{"compound": "zinc-blende AlN", "system": "(110)-oriented surface, 10.8 Å film", "method": "HSE06@PBE", "calculated direct band gap [eV]": 4.067, "experiment": "AlN (F-43m): smallest direct gap 5.93 eV (film, spectroscopic ellipsometry)"}
{"compound": "In2AlPAs2", "space_group": "Cm", "system": "(010)-oriented surface, 6.2 Å film", "method": "GGA-PBE", "calculated direct band gap [eV]": 0.995}
{"compound": "ilmenite-type MgSiO3", "method": "LDA", "calculated direct band gap [eV]": 6.539, "experiment": "MgSiO3 (enstatite, Pbca): band gap 8.8 eV (300 K, normal-incidence specular reflectance)"}
{"compound": "Tl2O", "space_group": "R-3m", "system": "isolated sheet, 1 layer", "method": "HSE06", "calculated direct band gap [eV]": 1.396}
{"compound": "MgZnSSe", "space_group": "P3m1", "method": "HSE06@PBE", "calculated direct band gap [eV]": 2.932}
{"compound": "SnO", "space_group": "Pmn2_1", "system": "isolated sheet, 2 layers", "method": "HSE06@PBE", "calculated direct band gap [eV]": 3.280, "experiment": "bulk SnO (P4/nmm): smallest direct gap 2.27 eV"}
{"compound": "PbHgTe2", "space_group": "R3m", "method": "SCAN", "calculated direct band gap [eV]": 0.778}
{"compound": "ZrSiO4", "system": "(110) slab, about 9 Å thick, with S for the outermost O", "method": "r²SCAN", "calculated direct band gap [eV]": 2.638}
{"compound": "2H-WS2", "space_group": "P63/mmc", "system": "sheet, 2 layers", "method": "HSE06@PBE", "calculated direct band gap [eV]": 2.374, "experiment": "bulk WS2 (P63/mmc): smallest direct gap 1.97 eV (spectroscopic ellipsometry)"}
{"compound": "Bi2Sb2Se3Te3", "space_group": "Cm", "system": "isolated sheet, 3 layers", "method": "r2SCAN+D3(BJ)-ATM", "calculated direct band gap [eV]": 0.584}
{"compound": "w-InN", "method": "HSE06", "calculated direct band gap [eV]": 0.728, "experiment": "band gap 0.69 eV"}
{"compound": "Sb2Te3", "space_group": "Pnma", "system": "isolated sheet, 2 layers", "method": "r2SCAN+D4", "calculated direct band gap [eV]": 0.754}
{"compound": "Al2B3P5", "space_group": "Cm", "method": "HSE06@PBE", "calculated direct band gap [eV]": 1.516}
{"compound": "GeSb2Te4", "space_group": "R3m", "method": "HSE06", "calculated direct band gap [eV]": 0.424}
{"compound": "ordered Hg0.5Zn0.5S", "space_group": "P3m1", "system": "(11-20)-oriented surface, 7.9 Å film", "method": "HSE06@PBE", "calculated direct band gap [eV]": 2.499}
{"compound": "Ta2O5", "space_group": "Pmmn", "method": "HSE06@PBE", "calculated direct band gap [eV]": 4.664, "experiment": "Ta2O5 (Amm2): band gap 4.0 eV (powder, diffuse reflectance)"}
{"compound": "InS", "space_group": "P6_3/mmc", "method": "GGA-PBE", "calculated direct band gap [eV]": 0.917, "experiment": "InS (Pnnm): smallest direct gap 2.45 eV (single crystal, 290 K, electroreflectance)"}
{"compound": "HfSiO4", "space_group": "Cmmm", "system": "(010)-oriented surface, 9.8 Å film", "method": "PBE0@PBE", "calculated direct band gap [eV]": 3.721}
{"compound": "sphalerite-type CdTe", "method": "HSE06@PBE", "calculated direct band gap [eV]": 1.295, "experiment": "band gap 1.44 eV (298 K)"}
{"compound": "CaF2", "system": "(010) film, about 7 Å thick", "method": "GGA-PBEsol", "calculated direct band gap [eV]": 6.660}
{"compound": "Ba2LaTaO6", "space_group": "C2/m", "system": "(010)-oriented surface, 12.1 Å film", "method": "GGA-PBEsol", "calculated direct band gap [eV]": 2.568}
{"compound": "2H-Si0.5Ge0.5", "method": "r²SCAN", "calculated direct band gap [eV]": 0.780}
{"compound": "Si9C", "space_group": "Imm2", "system": "(100)-oriented surface, 3.7 Å film", "method": "GGA-PBEsol", "calculated direct band gap [eV]": 1.130}
{"compound": "ordered Zr0.5Hf0.5O2", "space_group": "Pmmn", "system": "(010)-oriented surface, 7.1 Å film", "method": "HSE06@PBE", "calculated direct band gap [eV]": 5.519}
{"compound": "ilmenite LiNbO3", "system": "(11-20)-oriented surface, 10.4 Å film", "method": "GGA-PBE", "calculated direct band gap [eV]": 3.834, "experiment": "bulk LiNbO3 (R3c): smallest direct gap 4.3 eV (single crystal, 298 K, direct transition)"}
{"compound": "rock-salt LiCl", "space_group": "Fm-3m", "method": "HSE06@PBE", "calculated direct band gap [eV]": 7.870, "experiment": "band gap 9.4 eV (NaCl structure)"}
{"compound": "ordered InP0.5As0.5", "space_group": "P3m1", "system": "(11-20)-oriented surface, 6.4 Å film", "method": "HSE03", "calculated direct band gap [eV]": 1.762}
{"compound": "rock-salt RbF", "space_group": "Fm-3m", "system": "(001)-oriented surface, 17.2 Å film", "method": "HSE06", "calculated direct band gap [eV]": 6.538, "experiment": "bulk RbF (Fm-3m): band gap 10.0 eV (approximate value)"}
{"compound": "ordered In0.5Ga0.5S", "space_group": "R3m", "system": "isolated sheet, 2 layers", "method": "PBE+D3(BJ)", "calculated direct band gap [eV]": 1.520}
{"compound": "A-type Sc2O3", "method": "GGA-PBE", "calculated direct band gap [eV]": 3.885, "experiment": "Sc2O3 (bixbyite, Ia-3): band gap 6.3 eV"}
{"compound": "NaCl-type LiBr", "system": "(001)-oriented surface, 8.1 Å film", "method": "SCAN", "calculated direct band gap [eV]": 5.839, "experiment": "bulk LiBr (NaCl structure, Fm-3m): band gap 7.6 eV"}
{"compound": "Ge5SSe2Te2", "space_group": "R3m", "system": "(11-20)-oriented surface, 4.0 Å film", "method": "GGA-PBEsol", "remark": "doubtful", "calculated direct band gap [eV]": 0.896}